{"compound": "indium orthovanadate", "space_group": "Cmcm", "method": "B3LYP", "elastic stiffness coefficient c33 [GPa]": 142, "elastic stiffness coefficient c44 [GPa]": 48.8, "elastic stiffness coefficient c66 [GPa]": 38.0}
{"compound": "titanite-type CaSi2O5", "space_group": "C2/c", "method": "B3LYP", "elastic stiffness coefficient c33 [GPa]": 364, "elastic stiffness coefficient c44 [GPa]": 41.2, "elastic stiffness coefficient c66 [GPa]": 96.8}
{"compound": "akermanite dicalcium magnesium disilicate", "method": "SCAN", "elastic stiffness coefficient c33 [GPa]": 168, "elastic stiffness coefficient c44 [GPa]": 33.3, "elastic stiffness coefficient c66 [GPa]": 65.8, "measured": "C33 151 GPa (295 K, piezoelectric resonance), C44 30 GPa (295 K, piezoelectric resonance), C66 54 GPa (295 K, piezoelectric resonance)"}
{"compound": "hercynite (ferrous aluminate)", "method": "LAK", "elastic stiffness coefficient c33 [GPa]": 277, "elastic stiffness coefficient c44 [GPa]": 123, "elastic stiffness coefficient c66 [GPa]": 123, "measured": "C44 133.5 GPa (single crystal, MHz ultrasonics)"}
{"compound": "Mn3O4", "space_group": "I41/amd", "method": "vdW-DF2", "elastic stiffness coefficient c33 [GPa]": 118, "elastic stiffness coefficient c44 [GPa]": 45.2, "elastic stiffness coefficient c66 [GPa]": 29.3}
{"compound": "AlB2-type hafnium diboride", "space_group": "P6/mmm", "method": "vdW-DF-cx", "elastic stiffness coefficient c33 [GPa]": 462, "elastic stiffness coefficient c44 [GPa]": 269, "elastic stiffness coefficient c66 [GPa]": 269}
{"compound": "rock-salt PbTe", "space_group": "Fm-3m", "method": "optB88-vdW", "elastic stiffness coefficient c33 [GPa]": 113, "elastic stiffness coefficient c44 [GPa]": 13.8, "elastic stiffness coefficient c66 [GPa]": 13.8, "measured": "C44 13.43 GPa (altaite, 298 K)"}
{"compound": "diamond-cubic Ge", "space_group": "Fd-3m", "method": "LAK", "elastic stiffness coefficient c33 [GPa]": 113, "elastic stiffness coefficient c44 [GPa]": 52.5, "elastic stiffness coefficient c66 [GPa]": 52.5, "measured": "C44 66.8 GPa (single crystal, 293 K, high purity)"}
{"compound": "skutterudite LaP₁₂Ru₄", "method": "LAK", "elastic stiffness coefficient c33 [GPa]": 286, "elastic stiffness coefficient c44 [GPa]": 111, "elastic stiffness coefficient c66 [GPa]": 111}
{"compound": "calcium difluoride", "space_group": "Fm3̄m", "method": "optB86b-vdW", "elastic stiffness coefficient c33 [GPa]": 164, "elastic stiffness coefficient c44 [GPa]": 32.2, "elastic stiffness coefficient c66 [GPa]": 32.2, "measured": "C44 33.78 GPa, C66 33.8 GPa (fluorite, single crystal)"}
{"compound": "rock-salt yttrium monosulphide", "space_group": "Fm3̄m", "method": "PBE0", "elastic stiffness coefficient c33 [GPa]": 240, "elastic stiffness coefficient c44 [GPa]": 20.6, "elastic stiffness coefficient c66 [GPa]": 20.6, "measured": "C44 30 GPa"}
{"compound": "Fe2P", "space_group": "P-62m", "method": "optB88-vdW", "elastic stiffness coefficient c33 [GPa]": 297, "elastic stiffness coefficient c44 [GPa]": 97.4, "elastic stiffness coefficient c66 [GPa]": 91.1}
{"compound": "Al₂Mn₃O₁₂Si₃ garnet", "method": "vdW-DF2", "elastic stiffness coefficient c33 [GPa]": 260, "elastic stiffness coefficient c44 [GPa]": 77.2, "elastic stiffness coefficient c66 [GPa]": 77.2, "measured": "C44 95.2 GPa (spessartite, garnet, single crystal, 298 K, 95 mol% spessartite)"}
{"compound": "copper(II) metaarsenite", "space_group": "P4₂/mbc", "method": "HSE06+D3", "elastic stiffness coefficient c33 [GPa]": 176, "elastic stiffness coefficient c44 [GPa]": 19.2, "elastic stiffness coefficient c66 [GPa]": 31.4}
{"compound": "andradite (Ca₃Fe₂O₁₂Si₃)", "method": "r2SCAN meta-GGA", "elastic stiffness coefficient c33 [GPa]": 283, "elastic stiffness coefficient c44 [GPa]": 82.1, "elastic stiffness coefficient c66 [GPa]": 82.1, "measured": "C44 85 GPa (andradite, garnet, single crystal, 298 K, 96 mol% andradite)"}
{"compound": "rock-salt SrO", "space_group": "Fm-3m", "method": "revPBE", "elastic stiffness coefficient c33 [GPa]": 144, "elastic stiffness coefficient c44 [GPa]": 53.7, "elastic stiffness coefficient c66 [GPa]": 53.7, "measured": "C44 58 GPa"}
{"compound": "potassium cadmium cyanide", "space_group": "Fd3̄m", "method": "LAK", "elastic stiffness coefficient c33 [GPa]": 26.8, "elastic stiffness coefficient c44 [GPa]": 1.0, "elastic stiffness coefficient c66 [GPa]": 1.0}
{"compound": "rock-salt potassium bromide", "method": "r²SCANh", "elastic stiffness coefficient c33 [GPa]": 38.4, "elastic stiffness coefficient c44 [GPa]": 5.4, "elastic stiffness coefficient c66 [GPa]": 5.4, "measured": "C44 5 GPa (NaCl type, single crystal)"}
{"compound": "Th3P4-type La₃S₄", "method": "vdW-DF2", "elastic stiffness coefficient c33 [GPa]": 79.4, "elastic stiffness coefficient c44 [GPa]": 17.5, "elastic stiffness coefficient c66 [GPa]": 17.5}
{"compound": "half-Heusler BiLaPd", "method": "PBE0", "elastic stiffness coefficient c33 [GPa]": 136, "elastic stiffness coefficient c44 [GPa]": 33.9, "elastic stiffness coefficient c66 [GPa]": 33.9}
{"compound": "Mg3Al2Si3O12", "space_group": "Ia-3d", "method": "r²SCAN0", "elastic stiffness coefficient c33 [GPa]": 318, "elastic stiffness coefficient c44 [GPa]": 97.6, "elastic stiffness coefficient c66 [GPa]": 97.6, "measured": "C44 91.6 GPa (pyrope, garnet, single crystal, 298 K)"}
{"compound": "hcp hafnium metal", "space_group": "P6₃/mmc", "method": "revPBE", "elastic stiffness coefficient c33 [GPa]": 189, "elastic stiffness coefficient c44 [GPa]": 54.1, "elastic stiffness coefficient c66 [GPa]": 55.0, "measured": "C33 196.9 GPa (single crystal, 298 K), C44 55.7 GPa (hexagonal, single crystal, 293 K), C66 52 GPa (single crystal, 298 K)"}
{"compound": "Ni₃Sn₄", "space_group": "C2/m", "method": "rVV10", "elastic stiffness coefficient c33 [GPa]": 150, "elastic stiffness coefficient c44 [GPa]": 55.0, "elastic stiffness coefficient c66 [GPa]": 41.6}
{"compound": "layered LiCoO2", "space_group": "R-3m", "method": "RPBE", "elastic stiffness coefficient c33 [GPa]": 208, "elastic stiffness coefficient c44 [GPa]": 46.3, "elastic stiffness coefficient c66 [GPa]": 117}